{"compound": "epsilon1-Cu₃Ge", "system": "ε_biax = +2% in the (010) plane", "method": "r²SCAN", "unit cell dimension a [Å]": 4.262, "b-axis lattice constant [Å]": 5.128, "c-axis lattice parameter [Å]": 4.612, "mass density [g/cm^3]": 8.675, "average nearest-neighbor distance [Å]": 2.557, "shortest Ge nearest-neighbour distance [Å]": 2.564, "lab value": "Cu3Ge (Pmmn): a = 4.2 Å (on the paper's own axes)"}
{"compound": "tetragonal MgCuSi", "space_group": "P4/nmm, #129", "method": "PBEsol", "enthalpy of formation [eV/atom]": -0.19}
{"compound": "hexagonal Y₂CN₂O₂", "space_group": "P6₃/mmc, #194", "method": "r²SCAN", "remark": "without LO-TO splitting", "highest optical phonon frequency at Γ [cm-1]": 2230}
{"compound": "hexagonal Sn₂Se", "space_group": "P6₃/mmc, #194", "method": "vdW-DF3-opt1", "DOS within ~0.2 eV of EF [states/eV per atom]": 0.425}
{"compound": "trigonal LiCdSBr", "space_group": "P3m1, #156", "method": "PBEsol", "remark": "without LO-TO splitting", "highest optical phonon frequency at Γ [cm-1]": 365}
{"compound": "LiHgSeI", "space_group": "R3m", "method": "PBEsol", "V/N [Å3/atom]": 30.0}
{"compound": "tetragonal NaLi₂BrI₂", "space_group": "I4/mmm, #139", "system": "under 1 GPa", "method": "r²SCAN", "remark": "without LO-TO splitting", "highest optical phonon frequency at Γ [cm-1]": 192}
{"compound": "triclinic AgMnInTe₃", "space_group": "P1, #1", "system": "ε_biax = +3% in the (100) plane", "method": "r2SCANh", "magnetization M [μB/atom]": 0.00}
{"compound": "tetragonal KInSe₂", "space_group": "I-4m2, #119", "method": "AK13", "computed lowest direct bandgap [eV]": 2.473, "lab value": "KInSe2 (C2/c): optical gap = 2.71 eV (at an unstated temperature, from a Tauc plot of absorption, on a film)"}
{"compound": "cubic CuAg₃", "space_group": "Pm-3m, #221", "system": "lattice fixed to that of PdAg₃", "method": "PBEsol", "electron-phonon coupling strength λ": 0.173, "electron mean free path at 300 K [nm]": 32.48}
{"compound": "tetragonal Cd₂GeO₄", "space_group": "I-42m, #121", "method": "HSE06", "computed E_gap [eV]": 3.07, "lab value": "Cd2GeO4 (amorphous): optical gap = 3.4 eV"}
{"compound": "CdSnGeO4", "space_group": "Pmc21", "method": "HSE06", "computed E_gap [eV]": 1.12}